Calculated properties

compound, symmetry, system, theory, result, measured
Fe6O7, C2, (001) surface, r2SCAN+U+rVV10, E_surf 0.35 J/m2, -
Ta2C, P3m1, -, r2SCAN, V/N 13.8 Å³/atom, "Ta2C (P-3m1): volume = 13.77 Å³/atom (293 K, diffraction)"
Mg2Pt3O6(OH)4, R-3, -, r2SCAN, ρ 4.98 g cm⁻³; energy relative to competing phases 78 meV/atom; E_coh per atom 4.30 eV atom⁻¹, -
CaLaN3, Cmcm, -, r2SCAN, modulus of rigidity 54 GPa; E 135 GPa, -
PdInSb, F-43m, -, r2SCAN, net magnetization 0.00 μ_B/atom, -
CdIn4As4Te, C2/m, -, r2SCAN+rVV10, modulus of rigidity 23 GPa; E 59 GPa, -
Zn4GaAlAs2Se4, C2, -, r2SCAN, ionisation energy of a hydrogen-like donor 15.2 meV; effective Bohr radius of a hydrogenic donor 45.3 angstrom; static permittivity εs in the screened Coulomb potential of a point charge 10.5, -
Hf4Si3As5, Pmm2, -, r2SCAN, ρ 9.10 g cm⁻³; energy relative to competing phases 6 meV/atom; E_coh per atom 5.27 eV atom⁻¹; D(EF) 0.26 per eV per atom, -
CsInB2N2, C2, -, r2SCAN+rVV10, V/N 22.6 Å³/atom, -
As2Te, P-3m1, -, r2SCAN+rVV10, ρ 6.16 g cm⁻³; energy relative to competing phases 51 meV/atom; E_coh per atom 2.83 eV atom⁻¹; D(EF) 0.05 per eV per atom, -
KTlYInSe4, P2/m, -, r2SCAN, V/N 28.5 Å³/atom, -
CsLiUSe3, Cmcm, -, r2SCAN+rVV10, ρ 5.69 g cm⁻³; energy relative to competing phases -34 meV/atom; E_coh per atom 4.35 eV atom⁻¹, -
GaSbO4, P21/c, -, G₀W₀@r2SCAN (with r2SCAN's spin-orbit coupling added), "calculated min. direct gap (G0W0, incl. SOC) 3.75 eV; calculated G₀W₀+SOC gap difference Eg(direct) − Eg(fundamental) 0.00 eV", -
La2Pd2Se, P-3m1, -, r2SCAN, enthalpy of formation -1.18 eV atom⁻¹, -
Ca2ZnTiO5, Pnma, -, r2SCAN+rVV10, ρ 4.11 g cm⁻³; energy relative to competing phases 42 meV/atom; E_coh per atom 5.82 eV atom⁻¹, -
ScCo2P2, P-3m1, -, r2SCAN, V/N 13.9 Å³/atom, -